Calculated properties

With DFT-PBEsol, we obtain for antiperovskite Rb3AuO (space group Pm-3m) a density of 4.766 g/cm³, a mean distance to the nearest neighbour of 2.961 Å, a lattice constant a of 5.469 Å and a mean distance from Rb to its 2 nearest neighbours of 2.734 Å. When it is measured, a = 5.501 Å (X-ray diffraction).

With DFT-PBEsol, we obtain for Na4TeSeO6 (space group P3) a density of 3.693 g/cm³, a mean distance to the nearest neighbour of 1.999 Å, a lattice constant a of 5.665 Å, a lattice constant c of 6.382 Å, a mean distance from Te to its 3 nearest neighbours of 1.880 Å and a mean distance from Se to its 3 nearest neighbours of 1.710 Å.